Simulation summary

* TlRuCrO6 (P312): DFT-r2SCAN maximum site-projected spin moment 2.273 μ_B
* CsCl-type IrAl, external pressure of 4 GPa: MACE-MPA-0 (machine-learned potential) mean atomic volume 13.4 Å³/atom
* Ba2LaRuO6 (R-3): vdW-DF2 total magnetic moment per atom 0.30 μB/atom
* Fe2Te3 (R-3): MACE-MPA-0 (machine-learned potential) E_form -0.06 eV per atom
* Ti3WCu2 (P4/mmm): PET-MAD-S 1.6 (machine-learned potential) frequency of the lowest Γ-point optical mode (negative values denote imaginary frequencies) 92.18 cm-1
* CoRuCu10 (Cm), Imm2 order: DFT-PBEsol a-axis lattice constant 4.956 Å, cell parameter along the b axis 8.384 Å, c-axis length 6.746 Å, density 9.585 g/cm^3, mean nearest-neighbour (NN) spacing 2.478 Å
* Li2NbVS4 (P-6m2), cell parameters taken from Li2NbVSe4: PET-OMat-S (machine-learned potential) bulk modulus K 21 GPa
* CoAg (P4/nmm): PBEsol+SOC total magnetic moment per atom 0.82 μB/atom
* LaIrGe2 (Cmcm): r²SCAN+SOC D(E) averaged from about 0.2 eV below to about 0.2 eV above EF 0.479 states/eV per atom
* Ta3NbW2Ru2 (Pmm2): PBEsol+DMFT largest screened d-shell local moment in the paramagnetic phase 0.062 μ_B, largest equal-time local magnetic moment of any d shell 1.708 μ_B, ratio of the quasiparticle effective mass to the band mass 1.063
* BaIn2O4 (I4/mmm): PBEsol+D3(BJ) (remark: without LO-TO splitting) ω_max(Γ) 706 cm-1
* Sn2SSe, atomically thin sheet: WC ionization energy 4.32 eV
* MgIn2SiSn2 (Ibam), cell parameters taken from MgIn2GaSn2: DFT-PBEsol D(E) averaged from about 0.4 eV below to about 0.4 eV above EF 0.402 states/eV per atom
* Mn3Pt (Pm-3n): PET-OMat-S (machine-learned potential) (remark: not the ground state) Hill shear modulus 45.37 GPa, Hill-averaged Young's modulus 130.3 GPa, stiffness matrix element C11 498.4 GPa, stiffness matrix element C12 255.4 GPa, stiffness matrix element C44 20.05 GPa, polycrystalline Poisson's ratio ν (Hill average) 0.435
* Fe5Co2Ni (I4/mmm), (001)-plane biaxial strain: +2%: BEEF-vdW total magnetic moment per atom 2.19 μB/atom
* BaMgAu2Zn (F222), F222 order: BEEF-vdW (remark: doubtful: it includes the strain energy of another functional's geometry) E_form -0.56 eV per atom
* Cd7Cu (Cmmm): DFT-HSE06 D(E) averaged from about 0.2 eV below to about 0.2 eV above EF 0.267 states/eV per atom
* Nb5Te4 (I4/m), (001)-plane biaxial strain: +0.5%: DFT-r2SCAN calculated E_gap 0.00 eV
* ScNbO4 (Cmmm): DFT-r2SCAN mean atomic volume 12.1 Å³/atom
* AuGaTe2 (I-42d): DFT-r2SCAN Hill shear modulus 21.38 GPa, Hill-averaged Young's modulus 56.67 GPa, stiffness matrix element C11 73.35 GPa, stiffness matrix element C12 45.08 GPa, stiffness matrix element C13 44.98 GPa, stiffness matrix element C33 69.82 GPa
* C14H8S2 (P21/c), at 2 GPa: SCC-DFTB+LJ (tight binding) calculated smallest valence-to-conduction band gap at the same k-point 2.701 eV
* Ba2Bi2O7 (C2/m), (010)-plane biaxial strain: -2.4%: DFT (LDA) calculated smallest valence-to-conduction band gap at the same k-point 1.114 eV
* PdAu2Sn4 (R-3m): PBEsol+DMFT largest screened d-shell local moment in the paramagnetic phase 0.021 μ_B, largest equal-time local magnetic moment of any d shell 0.685 μ_B, ratio of the quasiparticle effective mass to the band mass 1.004
* HfWVTe6 (P3m1): MN15-L D(E) averaged from about 0.2 eV below to about 0.2 eV above EF 0.488 states/eV per atom, spin polarization ratio near the Fermi energy 44.35 %, maximum site-projected spin moment 2.034 μ_B
* CoNiCu3 (Imm2), external pressure of 5 GPa: PBEsol+DMFT largest screened d-shell local moment in the paramagnetic phase 1.097 μ_B, largest equal-time local magnetic moment of any d shell 1.627 μ_B, ratio of the quasiparticle effective mass to the band mass 2.828
* Ba2GaSe (Cmcm): DFT-r2SCAN D(E) averaged from about 0.2 eV below to about 0.2 eV above EF 0.628 states/eV per atom
* Zn4S2SeTe (P3m1): DFT-HSE06 calculated smallest valence-to-conduction band gap at the same k-point 1.401 eV
* Ga4BPAs4 (Imm2): DFT-r2SCAN mean atomic volume 20.3 Å³/atom
* Sr3In2O6 (I4/mmm): DFT-HSE06 reflectivity R(λ = 589 nm) 9.538 %, real refractive index (589 nm) 1.894, 589 nm extinction coefficient 0.000, real refractive index (193 nm) 2.209, 193 nm extinction coefficient 0.363
* LaAg5Te4 (C2/m): PBE0-1/3 calculated E_gap 1.91 eV
* VMnFeGa (F-43m), +3.6% uniaxial strain along [111], other dimensions held: DFT-r2SCAN (remark: doubtful) total magnetic moment per atom 1.10 μB/atom [measured: unstrained VMnFeGa (alloy, disordered L2_1-type Heusler, Fe/Mn mixed 50:50, Fm-3m): saturation moment per atom 0.23 μB (5 K, isothermal magnetization)]
* AgCN (R3m), +1% biaxial strain in the (11-20) plane, other dimensions held: DFT (LDA) (remark: doubtful: it relaxed to a cell whose proportions differ from the given one's by over 8%) hole effective mass mh* harmonically averaged over directions 1.209 m_0, strain energy Es 2.426 meV per atom, average in-plane stress (tensile positive) 2.829 GPa